DFT results

As measured, BiFeO3 (R3c) at ambient pressure has a volume of 12.36 Å³/atom (296 K, diffraction). When rhombohedral BiFeO3 (R3c) (at 15 GPa) is calculated with DFT (PBE), the atomic volume is 11.4 Å³/atom.
As measured, unstrained Zn2SiO4 (R-3) has a volume of 12.46 Å³/atom (diffraction). We ran rigid-ion Morse (force field) on Zn2SiO4 (I-42d) (+1.5% biaxial strain in the (001) plane) and found that its atomic volume is 11.4 Å³/atom.
When ordered PbHgS1.75Se0.25 (Cm) is calculated with DFT-LDA, the atomic volume is 27.6 Å³/atom.
We ran PBEsol+SOC on gray antimony (Sb) ([11-20] axis strained uniaxially by +1%) (remark: doubtful) and found that its average DOS within approximately ±0.2 eV of the Fermi level is 0.083 states/eV per atom.
We ran DFT (PBE) on a sheet of GaSe (gallium monoselenide) (remark: without LO-TO splitting) and found that its maximum zone-center phonon frequency (no LO-TO splitting) is 300 cm-1.
When MnSe (manganese monoselenide) (R-3m) is calculated with DFT (PBE), the largest atomic spin magnetic moment is 4.165 Bohr magnetons.
We ran rev-vdW-DF2 on ReTe2 (rhenium ditelluride) (R3m) and found that its total DOS at the Fermi energy is 0.792 states/eV per atom and its avg. Fermi velocity vF is 2.562 10⁵ m/s.
When TaLaBa2O6 (R-3) ((0001) plane strained biaxially by +3%) is calculated with PW91, the electron effective mass is 0.76 m_e.
Experiment gives ZnS (P63mc) a C33 of 140 GPa (single crystal, ultrasonic), a C44 of 28 GPa (single crystal, ultrasonic) and a Poisson's ratio of 0.31 (single crystal). Experiment gives ZnS (F-43m) a longitudinal speed of sound of 5.4 km/s (from the elastic moduli and density) and a transverse speed of sound of 2.776 km/s (295 K, Voigt-Reuss-Hill average of measured elastic constants). Experiment gives ZnS (phase not stated) a Debye temperature of 336 K. When wurtzite zinc monosulfide is calculated with PBE+D3(BJ), the c33 is 147.1 GPa, the c44 is 26.74 GPa, the Poisson's ratio (Hill) is 0.314, the vL (polycrystal) is 5.370 km/s, the polycrystalline shear wave velocity is 2.795 km/s and the Debye temperature ΘD from the average sound velocity is 345.5 K.
When PbSrTi2O6 (Fm-3m) (-2% uniaxial strain along [001]) is calculated with PET-MAD-S 1.6+D3(BJ) (machine-learned potential), the strain energy is 4.311 meV/atom and the uniaxial stress (tension positive) is -5.977 GPa.
We ran DFT (PBEsol) on Mn3GaN (Pm-3m) and found that its magnetic moment per atom is 0.56 μB per atom.
We ran MACE-MPA-0 (machine-learned potential) on D022 HfAl3 (I4/mmm) and found that its atomic volume is 16.9 Å³/atom.
When K2HF (P4/mmm) ((110) plane strained biaxially by +2%) is calculated with DFT (PBEsol), the direction-averaged hole mass mh (harmonic mean) is 1.223 m_e, the strain energy is 2.463 meV/atom and the average in-plane normal stress (+ tensile, − compressive) is 0.941 GPa.
When Sc3Ru2 (P63/m) is calculated with PET-MAD-S 1.6 (machine-learned potential), the GH is 29.22 GPa, the aggregate Young's modulus Y (VRH) is 80.07 GPa, the c11 is 126.9 GPa, the c12 is 82.77 GPa, the c13 is 78.49 GPa and the c33 is 210.8 GPa.
We ran DFT (PBEsol) on NiCe2Si3 (P-6m2) (ε = +3% along [11-20], all other strain components zero) and found that its nearest-neighbor distance averaged over all atoms is 2.555 angstrom, its smallest first-neighbour distance of cerium is 2.967 angstrom and its distance from Ce to its farthest first-shell neighbor is 3.142 angstrom.
When ordered MoSe1.5Te0.5 (P3m1) ((0001) plane strained biaxially by -1%) is calculated with PET-OMAD-S+D3(BJ) (machine-learned potential), the strain energy is 2.401 meV/atom and the average in-plane normal stress (+ tensile, − compressive) is -2.090 GPa.
In experiments on PbTiO3 (P4mm), the density is 7.9 g/cm³ (single crystal) and a = 3.904, c = 4.152 Å (tetragonal perovskite, 300 K). When tetragonal PbTiO3 (P4mm) is calculated with DFT (PBE), the theoretical density is 7.161 g/cm^3, the nearest-neighbor distance averaged over all atoms is 1.991 angstrom, the lattice parameter along the a axis is 3.844 angstrom, the c is 4.757 angstrom and the average Pb-site bond length (12 nearest neighbors) is 2.927 angstrom.
We ran HSE06@PBE on ordered PbS0.5Te0.5 (C2/m) and found that its calculated bandgap is 1.61 eV.
We ran MACE-MPA-0 (machine-learned potential) on MnFeCoNi (P2/m) (-1.5% biaxial strain in the (001) plane) and found that its atomic volume is 10.9 Å³/atom.
We ran DFT (PBEsol) on KLaO2 (P63/mmc) (fixed SmKO2 cell) and found that its nearest-neighbor distance averaged over all atoms is 2.365 angstrom and its average La-site bond length (6 nearest neighbors) is 2.376 angstrom.
We ran PET-MAD-S 1.6 (machine-learned potential) on Al2Zr4CN (P-3m1) and found that its c44 is 101.6 GPa.
When Cu7GeO8 (Cm) is calculated with rev-vdW-DF2, the theoretical density is 6.051 g/cm^3, the nearest-neighbor distance averaged over all atoms is 1.945 angstrom, the lattice parameter along the a axis is 5.607 angstrom, the unit-cell parameter b is 3.821 angstrom, the c is 16.75 angstrom and the β (conventional cell) is 99.26 °.
When gamma-dimagnesium silicate (shear strain of +5.4% between the [001] and [110] directions) is calculated with PBE+D3(BJ), the lowest zone-center optical phonon frequency (negative if imaginary) is 206.1 cm-1.
Measurements on unstrained CdS (P63mc) find a volume of 25.12 Å³/atom (diffraction). We ran SevenNet-0 (machine-learned potential) on wurtzite cadmium monosulfide ((0001) plane strained biaxially by +1.5%) and found that its atomic volume is 26.7 Å³/atom.
We ran DFT-LDA on Ru3Co (Pmm2) and found that its magnetic moment per atom is 0.00 μB per atom.
We ran DFT (PBEsol) on IrRuO4 (Cmmm) and found that its average DOS within approximately ±0.2 eV of the Fermi level is 0.464 states/eV per atom.
We ran DFT (PBE) on Ga2Pd2Sr (I4/mmm) and found that its average DOS within approximately ±0.2 eV of the Fermi level is 0.552 states/eV per atom, its GH is 13.66 GPa, its aggregate Young's modulus Y (VRH) is 38.24 GPa, its c11 is 85.33 GPa, its c12 is 39.30 GPa and its c13 is 64.72 GPa.
Measurements on unstrained Sb2S3 (Pnma) find a band gap of 1.62 eV. We ran PBE0@PBE on Sb2S3 (diantimony trisulfide) (C2/m) (ε = -4.5% along [100], all other strain components zero) and found that its calculated bandgap is 1.80 eV.
When 1T-tantalum disulphide is calculated with r2SCAN+rVV10, the lowest zone-center optical phonon frequency (negative if imaginary) is 223.8 cm-1.
We ran r2SCAN meta-GGA on Ca4RbAsO3 (P-6m2) and found that its atomic volume is 24.5 Å³/atom.
When Al3Ni2 (R-3m) (+1% biaxial strain in the (11-20) plane) is calculated with SevenNet-l3i5 (machine-learned potential), the strain energy is 1.416 meV/atom and the average in-plane normal stress (+ tensile, − compressive) is 1.647 GPa.
We ran r2SCAN meta-GGA on TiZrHfN3 (Imm2) ([100] axis strained uniaxially by +1.6%) and found that its calculated bandgap is 0.00 eV.